| formula | system | method | V/N [A^3/atom] | experiment |
|---|---|---|---|---|
| CsCl-type RuTi | -1.5% uniaxial deformation along [111] | SCAN | 14 | unstrained RuTi (Pm-3m): volume 14.47 Å³/atom (diffraction) |